First-principles data

Formula & Symmetry & System & expt. & Method & Remark & Volume [Å³/atom] \\
\hline
Ga3AlHg2Se4 & Cm, no. 8 & - & - & r²SCAN & - & 28 \\
BiAuKCs & Ama2, no. 40 & - & - & PET-OMAD-S (machine-learned potential) & - & 38 \\
ordered Mg0.5Zn0.5O & P-4m2, no. 115 & -2% isotropic strain within the (001) plane & - & rigid-ion Morse (force field) & - & 12 \\
SnHgS & Pmn21, no. 31 & - & - & PBEsol & - & 27 \\
ordered GaP0.75Sb0.25 & P3m1, no. 156 & - & - & PBEsol & - & 22 \\
Hg4PbSe2Te3 & I-4m2, no. 119 & - & - & r²SCAN & - & 35 \\
Ti6Ga2N & P-3m1 & - & - & PBEsol & - & 14 \\
MoZrS4 & Pmmn, no. 59 & +1.2% uniaxial strain parallel to [100] & - & r2SCAN+D3(BJ) & - & 20 \\
wurtzite zinc(II) selenide & P63mc, no. 186 & -1% isotropic strain within the (11-20) plane & unstrained ZnSe (P63mc): volume 22.39 Å³/atom (diffraction) & LDA & - & 22 \\
PbSn5Se6 & C2/m & - & - & HSE06 & - & 27 \\
Ca2Pd3 & Immm & - & - & PET-OMat-S (machine-learned potential) & - & 22 \\
A15 V3Pb & Pm-3n & - & volume 15.04 Å³/atom (diffraction) & r²SCAN & - & 16 \\
TiHfSe2Te2 & P2/m, no. 10 & -1% uniaxial strain parallel to [010] & - & HSE06+D3(BJ) & - & 24 \\
zirconium monoarsenide & R3m, no. 160 & - & ZrAs (P63/mmc): volume 20.16 Å³/atom (diffraction) & MS1 & - & 20 \\
SnHfO4 & Cmmm, no. 65 & at p = 7.5 GPa & - & r²SCAN & - & 12 \\
spinel CdIn2O4 & Fd-3m & +1% biaxial strain in the (110) plane & unstrained CdIn2O4 (Fd-3m): volume 13.75 Å³/atom (diffraction) & vdW-DF-cx & - & 14 \\
TiHf5S6 & P-62m, no. 189 & - & - & HSE06 & - & 17 \\
AgYGe & P63mc, no. 186 & - & - & r²SCAN & - & 21 \\
RbCdCl3 & P63/mmc & +0.75% biaxial strain in the (10-10) plane & unstrained RbCdCl3 (Pnma): volume 26.90 Å³/atom (diffraction) & r²SCAN & - & 29 \\
FeTi4S4 & I4/m, no. 87 & - & - & HSE06 & - & 15 \\
Ag2MgGeS4 & I-42m, no. 121 & - & - & PBEsol & - & 22 \\
PdSrP & P63/mmc, no. 194 & - & - & r2SCAN+SOC & - & 22 \\
double perovskite barium manganese tungstate & - & - & - & PBEsol & not the ground state & 13 \\
AgRb2Sb & Cmcm, no. 63 & - & - & MACE-MPA-0 (machine-learned potential) & - & 39 \\